Computed values

Q: What does HSE03 give for an ultrathin sheet of Sc2Se2Te (ε_biax = +1.5% in plane)?
A: The computed smallest valence-to-conduction band gap at the same k-point is 1.851 eV.

Task: estimate the hybrid DFT (HSE06) result for InGaP2 [P3m1].
Answer: computed smallest valence-to-conduction band gap at the same k-point 1.505 eV
As measured, InGaP2 (alloy, F-43m) has a band gap of 1.9 eV (295 K).

Task: estimate the DFT (PBE) result for a sheet of BiSb3S6.
Answer: computed smallest valence-to-conduction band gap at the same k-point 1.327 eV

Q: What does HSE06@PBE give for hexagonal AlYO3 [P6_3/mmc]?
A: The computed smallest valence-to-conduction band gap at the same k-point is 5.748 eV.

Q: What does DFT (LDA) give for Mo2SSeTe2 [P3m1] (+1% biaxial strain in the (0001) plane)?
A: The computed smallest valence-to-conduction band gap at the same k-point is 0.343 eV.

Q: What does hybrid DFT (HSE06) give for PbBi2HfO6 [Pmm2]?
A: The computed smallest valence-to-conduction band gap at the same k-point is 2.221 eV.

Task: estimate the GW (G0W0 from PBE) result for Y2Ge2O5 [P-3m1].
Answer: computed smallest valence-to-conduction band gap at the same k-point 1.367 eV

Task: estimate the HSE06@PBE result for HGaO2 [P2_13].
Answer: computed smallest valence-to-conduction band gap at the same k-point 4.470 eV
As measured, HGaO2 (Pnma) has a band gap of 4.9 eV (nanostructure, UV-vis absorption).

Task: estimate the PBE0@PBE result for Ga2AlIn3N6 [P31m].
Answer: computed smallest valence-to-conduction band gap at the same k-point 2.268 eV

Task: estimate the r2SCAN+D3(BJ) result for 3R-WS2 [R3m] (-2.25% biaxial strain in the (0001) plane).
Answer: computed smallest valence-to-conduction band gap at the same k-point 2.334 eV
Experiment gives unstrained WS2 (3R, R3m) a smallest direct gap of 2.06 eV (77 K, A exciton transition energy, exciton binding not added).

Task: estimate the GW (G0W0 from PBE) result for rock-salt ZnO [Fm-3m] (shear strain of +1.5% between the [110] and [001] directions).
Answer: computed smallest valence-to-conduction band gap at the same k-point 2.908 eV
Measurements on unstrained ZnO (P63mc) find a band gap of 3.34 eV.

Q: What does PBE0+D4 give for CuGaCl4 [P2/m]?
A: The computed smallest valence-to-conduction band gap at the same k-point is 3.041 eV.